formula & space group & case & theory & remark & result & observed \\
\hline
Fe₂Sr₂O₅ & P4/mmm, #123 & magnetic ordering: ferromagnetic & r²SCAN & - & density of states N(E) averaged over approximately EF ± 0.2 eV 0.111 states/eV per atom; near-EF spin polarization -24.78 %; maximum local spin moment 3.905 Bohr magnetons & Fe2Sr2O5 (Pnma): ordered moment = 4.5 μB (for Fe, 77 K) \\
V2WMoTe8 & Pmm2 & +1.5% biaxial strain in the (010) plane & rev-vdW-DF2 & - & volume per atom 25.4 A^3/atom & - \\
CuAl₂ & P3̄m1, #164 & (0001)-plane biaxial strain: +2%, cell clamped out of plane & r²SCAN & doubtful & strain energy per atom 8.122 meV atom⁻¹ & - \\
TaNbCN & P3m1 & - & PET-MAD-S 1.6 (machine-learned potential) & - & E_f -0.57 eV atom⁻¹ & - \\
ordered Sr₀.₅Ca₀.₅NbO₃ & P4/mmm, #123 & - & MACE-MPA-0 (machine-learned potential) & - & volume per atom 13.4 A^3/atom & - \\
ordered Ga₀.₅Al₀.₅Sb & R3m, #160 & -2.25% strain applied along the [0001] axis & LDA & - & lowest zone-center optical phonon frequency (negative if imaginary) 43.63 cm^-1 & - \\
MnBaSb₂ & I4/mmm, #139 & P = 8 GPa & HSE & - & maximum local spin moment 4.230 Bohr magnetons & MnBaSb2 (I4/mmm): ordered moment = 3.95 μB (for Mn, at 4 K, by neutron diffraction, on a single crystal) \\
Co8Si3Ge & Pm & -2% uniaxial strain along [010] & MACE-MPA-0 (machine-learned potential) & - & strain energy per atom 3.324 meV atom⁻¹; axial stress under uniaxial loading (tensile positive) -4.839 GPa & - \\
WSiC2 & P63mc & - & r²SCAN & - & lowest zone-center optical phonon frequency (negative if imaginary) 54.50 cm^-1 & - \\
HfSSe & - & sheet, +1.6% biaxial strain in its plane & HSE06@PBE & - & calculated smallest valence-to-conduction band gap at the same k-point 1.907 eV & - \\
AgCoO2 & R-3m & +0.75% uniaxial strain along [0001] & GGA-PBEsol & - & average Poisson strain -0.208 % & - \\
tetragonal barium metatitanate & P4mm, #99 & +0.5% strain applied along the [001] axis & rigid-ion Morse (force field) & doubtful & strain energy per atom 0.130 meV atom⁻¹; axial stress under uniaxial loading (tensile positive) 0.647 GPa & - \\
zinc germanium diarsenide (ZnGeAs₂) & R3m, #160 & - & LDA & - & volume per atom 21.9 A^3/atom & ZnGeAs2 (I-42d): volume = 22.40 Å³/atom (diffraction) \\
Y4Sc2InGaN8 & Cm & -2.4% biaxial strain in the (001) plane & CHGNet 0.3.0 (machine-learned potential) & - & strain energy per atom 11.66 meV atom⁻¹; average in-plane stress (tensile positive) -6.143 GPa & - \\
NbMo₂TiO₈ & Cmm2, #35 & constrained to the TiV₂NbO₈ lattice & GGA-PBE & - & nearest-neighbor distance averaged over all atoms 1.925 angstrom; average distance from the Mo site to its 6 nearest neighbors 1.986 angstrom & - \\
NbTiSr₂O₆ & P4/mmm, #123 & -0.8% strain applied along the [100] axis & GGA-PBE & - & volume per atom 12.8 A^3/atom & - \\
ordered Hf₀.₂₅Zr₀.₂₅Ti₀.₅Se₂ & P2/m, #10 & - & PW91 & - & density of states N(E) averaged over approximately EF ± 0.4 eV 0.245 states/eV per atom & - \\
Co₂Fe & R3m, #160 & - & GGA-PBEsol & - & total magnetic moment per atom 1.82 μB/atom & - \\
MoCrN₂ & P3̄m1, #164 & P3̄m1 ordered phase, 62% dissimilar pairs & GGA-PBE & doubtful: it includes the strain energy of another functional's geometry & E_f -0.61 eV atom⁻¹ & - \\
SnTi₃ & Fm3̄m, #225 & - & GGA-PBEsol & - & E_f -0.25 eV atom⁻¹ & - \\
Re₂AuLiO₈ & I4̄, #82 & - & PBE+U & - & electron effective mass 0.77 mₑ & - \\
ReMo₃S₈ & P6̄m2, #187 & - & PBEsol+D3(BJ)-ATM & - & total magnetic moment per atom 0.00 μB/atom & - \\
diniobium pentoxide (Nb₂O₅) & I4/mmm, #139 & - & LDA & - & lattice parameter a 5.198 angstrom; lattice constant c 9.577 angstrom; density ρ 3.412 g/cm3; nearest-neighbor distance averaged over all atoms 1.895 angstrom & Nb2O5 (phase not stated): density = 4.55 g/cm³ \\
PbRuSr₂O₆ & I4/m, #87 & - & HSE & - & maximum local spin moment 1.590 Bohr magnetons & - \\